We ran HLE17 on GaHg2AgTe4 in I-42m and found that its calculated smallest direct gap is 0.272 eV.
When Ba2HFCl2 in P-4m2 is calculated with HSE, the calculated smallest direct gap is 5.109 eV.
When H6O2ICl in R3m (-3% isotropic strain within the (0001) plane) is calculated with r²SCAN+D3(BJ), the calculated smallest direct gap is 5.028 eV.
When RhNaRb2I4Br2 in C2/m is calculated with MGGAC, the calculated smallest direct gap is 2.148 eV.
When ordered Cd0.5Zn0.5S in P3m1 is calculated with HISS, the calculated smallest direct gap is 2.829 eV.
We ran evGW0@r²SCAN on Al2TeSe4 in I4/m (under uniaxial strain of -2% in the [110] direction) and found that its calculated smallest direct gap is 3.066 eV.
When ZnLaCaSbO6 in Cm is calculated with HSE, the calculated smallest direct gap is 4.329 eV.
We ran HSE on PbMg2SiPAs3 in P1 and found that its calculated smallest direct gap is 1.461 eV.
When VOCl2Br in C2/m (on the lattice of TaOCl2Br) is calculated with GW (G₀W₀@r²SCAN), the calculated smallest direct gap is 2.404 eV.
When Nb2SrO6 in C2/m is calculated with HSE, the calculated smallest direct gap is 5.207 eV. As measured, Nb2SrO6 (P21/c) has a band gap of 4.18 eV (powder, UV-vis diffuse reflectance absorption edge).
When Ta2AlLuO8 in Imm2 (lattice fixed to that of ScAlTa2O8) is calculated with r²SCAN+D3(BJ), the calculated smallest direct gap is 3.300 eV.
When Li2KP in Fm-3m is calculated with r²SCAN, the calculated smallest direct gap is 2.580 eV.